DFT results

Formula; Space group; Case; observed; Method; Remark; Result
BaSm2MnHPO2F2; R3m; -; -; r2SCAN; -; E_f -2.8 eV atom⁻¹
VO; Cmcm; -; VO (Fm-3m): volume 8.57 Å³/atom (diffraction); r2SCAN+U; -; volume per atom 10 A^3/atom
Nb2VS4; Pmma; -; -; r2SCAN+rVV10; -; E_f -1.3 eV atom⁻¹
Ho2(SO4)3; C2; -; -; r2SCAN+rVV10; 4f moments left out; magnetic moment per atom 0.0 μB/atom
ordered Mg0.5Zn0.5Mn(110); F-43m; -; -; r2SCAN; -; vacuum work function 4.1 eV
SrHfS4; C2/m; -; -; r2SCAN+rVV10; -; volume per atom 23 A^3/atom
Cu3PdSbSe5; P-1; -; -; r2SCAN+rVV10; -; calculated band gap 0.0 eV
Mn2N3; P-3m1; -; -; r2SCAN; -; E_f 0.0 eV atom⁻¹
MnFe3In3GaO12; Cmcm; -; -; r2SCAN+U; -; E_f -1.9 eV atom⁻¹
YCr2Si2; I4/mmm; j: 0.5, double counting: fixed, bands: pbesol, kelvin: 600; -; PBEsol+DMFT at 600 K with J = 0.5 eV and a fixed double counting; -; DMFT magnetic-ion character of the band-edge states (lesser of the two edge values, 0 if there is no gap or a broad band defines it) 0.00 %
CaZnUO5; I4/mmm; -; -; r2SCAN; -; E_f -2.8 eV atom⁻¹
Y2ZrN2S2; P2/c; -; -; r2SCAN+rVV10; -; "theoretical density 4.73 g/cm^3; decomposition energy (negative if stable) 31 meV atom⁻¹; E_coh 6.50 eV atom⁻¹"
Cu2Ga3; P4/mmm; -; -; r2SCAN; -; "theoretical density 7.75 g/cm^3; E_coh 3.30 eV atom⁻¹; total DOS at the Fermi energy 0.278 per eV per atom"
MgInZrN3; Pm; -; -; r2SCAN; -; E_f -1.0 eV atom⁻¹
Mn4GaGe(100); P4/nmm; -; -; r2SCAN; -; vacuum work function 4.4 eV
Cr2Se3; P-31c; (2-1-12) surface; -; r2SCAN; -; vacuum work function 5.3 eV